Calculated properties

Q: What does PW91 give for NiAs-type molybdenum mononitride (+3% [1-100] uniaxial strain)?
A: The density of states within about 0.2 eV of the Fermi level is 0.491 states/eV per atom and the mean Fermi velocity is 6.572 10⁵ m/s.

Q: What does LDA give for NiPt in R-3m (on the lattice of NiCu)?
A: The net moment is 0.22 μB per atom.
Measurements on unstrained NiPt (disordered, Fm-3m) find a saturation moment per atom of 0.25 μB (disordered, vibrating sample magnetometer).

Task: estimate the rev-vdW-DF2 result for CdCl2-type nickel chloride.
Answer: largest spin moment on one atom 1.423 μB
In the lab, it shows an ordered moment of 2.11 μB (for Ni).

Task: estimate the LDA result for lanthanum manganite in Pm-3m, cubic (at 3 GPa).
Answer: theoretical band gap 0.00 eV
In experiments on LaMnO3 (perovskite, Pnma) at ambient pressure, the band gap is 1.1 eV.

Q: What does PBE+D3(BJ) give for Lu2Bi2AsCl in P3m1 (on the lattice of Y2Bi2AsCl)?
A: The mean distance to the nearest neighbour is 2.951 Å and the mean distance from the Lu site to its first shell of neighbours is 3.217 Å.

Task: estimate the PET-OMat-S (machine-learned potential) result for cubic vanadium carbide (+2% biaxial (001) strain at constant perpendicular cell length) (remark: without LO-TO splitting).
Answer: top optical phonon 553 cm⁻¹

Q: What does GGA-PBE give for BaAg5 in P6/mmm?
A: The volume is 23.4 Å³ per atom.
Measurements on it find a volume of 21.94 Å³/atom (diffraction).

Q: What does PBE+D3(BJ) give for In8TeSSe6 in R3m, rhombohedral ((0001) biaxial strain, ε = -3%)?
A: The hole mass (harmonic mean over directions) is 0.241 m_e, the energy relative to the unstrained cell is 13.25 meV/atom and the mean in-plane stress, positive in tension is -2.488 GPa.

Q: What does PET-MAD-S 1.6 (machine-learned potential) give for W4MoCAs4 in P3m1 (-0.75% biaxial strain in the (11-20) plane)?
A: The volume is 14.7 Å³ per atom.

Task: estimate the LDA result for In4PAs2Sb in R3m, rhombohedral.
Answer: volume 28.4 Å³ per atom

Task: estimate the GGA-PBEsol result for MnPtNi6 in Fm-3m, cubic (+2.25% [001] uniaxial strain).
Answer: volume 11.4 Å³ per atom

Q: What does r²SCAN give for TaAg in P4/nmm, tetragonal (remark: without LO-TO splitting)?
A: The top optical phonon is 161 cm⁻¹.

Task: estimate the SevenNet-0 (machine-learned potential) result for titanium orthosilicate in P2, monoclinic (+1.5% [010] uniaxial strain).
Answer: volume 17.1 Å³ per atom

Q: What does GGA-PBEsol give for a nanosheet of AgBiCl4 (uniaxial strain of +2% parallel to the shortest primitive vector)?
A: The lattice constant a is 4.050 Å, the lattice constant b is 6.974 Å, the mean distance to the nearest neighbour is 2.700 Å, the height between the outermost atoms is 3.159 Å, the shortest distance from Bi to its first shell of neighbours is 2.680 Å and the longest distance from Bi to its first shell of neighbours is 2.751 Å.

Task: estimate the LDA result for RhPd in P4/mmm (-2.4% uniaxial strain along [110]).
Answer: density of states within about 0.2 eV of the Fermi level 1.791 states/eV per atom and mean Fermi velocity 3.514 10⁵ m/s

Task: estimate the LDA result for orthorhombic palladium monosilicide.
Answer: volume 14.4 Å³ per atom
In experiments on it, the volume is 14.51 Å³/atom (diffraction).